Computed values

crystal	symmetry	theory	remark	theoretical band gap [eV]	experiment
Ca12Bi7InGe12O48	R-3	r²SCANh	-	3.9	-
MgCdSeS	Pna2_1, No. 33	hybrid DFT (HSE06)	-	2.9	-
double perovskite La2MgGeO6	-	hybrid DFT (HSE06)	-	6.0	-
hexagonal YGaO3	P6_3cm, No. 185	hybrid DFT (HSE06)	-	4.8	-
Mg3ZnO4	Pm-3m, No. 221	G0W0 with spin-orbit coupling	-	5.1	-
LuAl7Te16O44	P1, No. 1	r²SCANh	-	4.1	-
Cu2BeGeS4	I-4, No. 82	DD-r²SCANH with spin-orbit coupling	-	2.2	-
Bi6TeO12	R-3, No. 148	r²SCAN+rVV10	-	2.8	-
Er2CuGe4O12	P-1, No. 2	hybrid DFT (HSE06)	4f levels left out	4.3	-
HfGeTe4	Cmc2_1, No. 36	hybrid DFT (HSE06)	-	0.7	band gap = 0.6 eV (UV-vis-NIR absorption)
barium yttrium tantalate	I4/m, No. 87	hybrid DFT (HSE06)	-	5.1	Ba2YTaO6 (Fm-3m): band gap = 4.6 eV (powder, diffuse reflectance)
BaLaCuSe3	Pnma, No. 62	hybrid DFT (HSE06)	-	2.0	-
YInSe2	R-3m, No. 166	evGW0	-	1.7	-
Ag16Hg7PdGe8O32	P1, No. 1	hybrid DFT (HSE06)	-	1.3	-
ZrOsGe	P-62m, No. 189	DFT (r2SCAN)	-	0.0	-
CaNi	R-3m, No. 166	r²SCAN+rVV10	-	0.0	-
silicon arsenide	P6_3/mmc, No. 194	hybrid DFT (HSE06)	-	0.9	SiAs (C2/m): band gap = 1.45 eV (powder, diffuse reflectance)
Ba3In4O9	R32, No. 155	hybrid DFT (HSE06)	-	3.1	-
Zn7Ta8VO28	P1, No. 1	hybrid DFT (HSE06)	-	1.6	-
LiAgF2	R-3m, No. 166	an optimally tuned hybrid with spin-orbit coupling	-	4.6	-
Sc4O5	I4/m, No. 87	r²SCAN+rVV10	-	0.0	-
Ag2MgSiO4	I-4, No. 82	hybrid DFT (HSE06)	-	2.4	-
BaSrInSbO6	F-43m, No. 216	DFT (r2SCAN)	-	1.9	-
Cu8Hg3TaSi4Te8Se8	C2	r²SCAN+rVV10	-	0.0	-
HgCd2Se3	Cc, No. 9	hybrid DFT (HSE06)	-	0.9	-
Al8As7P	F-43m	hybrid DFT (HSE06)	-	2.0	-
Na2Mg3Br8	R-3m, No. 166	DD-r²SCANH with spin-orbit coupling	-	6.8	-
ZnHfO3	R-3c, No. 167	hybrid DFT (HSE06)	-	5.2	-
Ga4Al2O9	C2/m, No. 12	hybrid DFT (HSE06)	-	4.8	-
aluminum arsenite	Pnma, No. 62	G0W0 with spin-orbit coupling	-	5.4	-
NbSeS	P-3m1, No. 164	r²SCAN+D4	-	0.0	-
La4MgMo2O12	C2/m, No. 12	r²SCAN+U	-	2.2	-